Calculated properties

CuNbO3 (C2/m) by HSE06 hybrid DFT => calculated electronic band gap 2.2 eV [experiment: band gap 2.0 eV (approximate value)]
La₃SiSb (Cmmm, #65) by r2SCAN+rVV10 => compression modulus 57 GPa
Rh2MnPb (Fm-3m) by r2SCAN meta-GGA => compression modulus 167 GPa
Ag3PS4 (Pmn21) by r2SCAN meta-GGA => formation energy -0.3 eV atom⁻¹
MgMoN2 (P63/mmc) by r2SCAN, at 300 K with vibrations => phonon-corrected volume V at 300 K from the r2SCAN meta-GGA 9.74 Å^3/atom [experiment: volume 9.68 Å³/atom (298 K, diffraction)]
Ti4WBi2 (I4/mcm) by r2SCAN meta-GGA => formation energy -0.1 eV atom⁻¹
Ni₂Ga₂Si (P-3m1, #164) by r2SCAN meta-GGA => theoretical density 7.27 g/cc, decomposition energy ΔE_d (compound minus competing phases) 22 meV atom⁻¹, atomization energy per atom 4.33 eV atom⁻¹, DOS(E_F) 0.24 per eV per atom
fluorite-type RaF₂ by r2SCAN+rVV10 => shear modulus G 22 GPa, Young's modulus 59 GPa